DFT results

Mg2Hg5Te7 in R3m / rMS-RPBEl (remark: doubtful: it includes the strain energy of another functional's geometry) / ΔH_f: -0.42 eV/atom
Ga2 Pd1 Pt3 Y2 in P3m1 / DFT (PBEsol) / bulk elastic modulus: 139 GPa
AgSn2Te3 in Immm / DFT (PBEsol) / ΔH_f: -0.20 eV/atom
ScRhGe in P-62m / TASK / DOS near E_F (about ±0.2 eV): 0.328 states/eV per atom
wurtzite magnesium telluride, -1% [11-20] uniaxial strain / BLYP / lowest Γ-point phonon frequency excluding acoustic modes (imaginary reported as negative): 48.15 cm-1
H1 O1 Se1 Y1 in P2_1/m, -4.5% equibiaxial strain in (001) / DD-r²SCANH / calculated band-gap energy: 3.39 eV
Cd6 Se5 Te1 in Cm / DFT-LDA (remark: doubtful: the gap is so narrow that the bands may be crossed or inverted) / calculated band-gap energy: 0.08 eV
lead diselenide in P4_2/mnm / DFT (PBEsol) / lowest Γ-point phonon frequency excluding acoustic modes (imaginary reported as negative): -74.46 cm-1
Cd6 S5 Se1 in R3m / rev-vdW-DF2 / orientationally averaged effective hole mass (harmonic average): 0.322 mₑ
Al1 Mo2 Sb3 in P-4m2 / HSE06 hybrid DFT / calculated band-gap energy: 0.00 eV
Cd1 Mg4 S6 Zn1 in C2/m / vdW-DF2 / orientationally averaged effective hole mass (harmonic average): 0.854 mₑ
MgIn2GeN4 in I-42m, -1.5% biaxial strain in the (100) plane, other dimensions held / HSE06 hybrid DFT / calculated band-gap energy: 2.11 eV
Bi2 Ge1 S4 in R-3m / r2SCAN meta-GGA / calculated band-gap energy: 0.96 eV
yttrium vanadate in P4/nbm / PET-OMAD-S (machine-learned potential) / volume: 11.5 Å3/atom [expt.: YVO4 (I41/amd): volume 13.28 Å³/atom (diffraction)]
ZnSnSbP in Cc / r2SCAN meta-GGA / ΔH_f: -0.16 eV/atom
Be1 C4 Mg1 in Cmmm / HSE12 / calculated minimum direct energy gap: 4.003 eV
Ga2Al2As2PSb in P2 / DFT (PBEsol) / bulk elastic modulus: 68 GPa
Ba2Cu2Cd2S5 in C2/m, -2% uniaxial strain along [001] / r2SCAN meta-GGA / lowest Γ-point phonon frequency excluding acoustic modes (imaginary reported as negative): 42.21 cm-1 / one-third of the trace of the high-frequency dielectric tensor: 6.243 / polarization-averaged long-wavelength refractive index: 2.498
C4 Si3 Ti1 in Cm / MACE-MPA-0 (machine-learned potential) / volume: 11.3 Å3/atom
PdCoO2 delafossite, +1.5% [1-100] uniaxial strain / r2SCAN meta-GGA (remark: without LO-TO splitting) / highest-frequency Γ mode without LO–TO splitting: 711 cm-1 [expt.: unstrained PdCoO2 (delafossite, R-3m): highest zone-centre phonon 730 cm⁻¹ (single crystal)]
Cs1 Na2 S1 Sb1 Se3 in Cm / DFT (PBEsol) / one-third of the trace of the high-frequency dielectric tensor: 4.573 / polarization-averaged long-wavelength refractive index: 2.139
CsCl-type LiPd in Pm-3m, +3% equibiaxial strain in (111) / TPSS / calculated band-gap energy: 0.00 eV
In2 N1 in I4_1/amd / DFT (PBEsol) (remark: without LO-TO splitting) / highest-frequency Γ mode without LO–TO splitting: 414 cm-1
ZrSe2 in P21/m / r2SCAN meta-GGA / calculated band-gap energy: 0.91 eV [expt.: ZrSe2 (P-3m1): band gap 1.2 eV]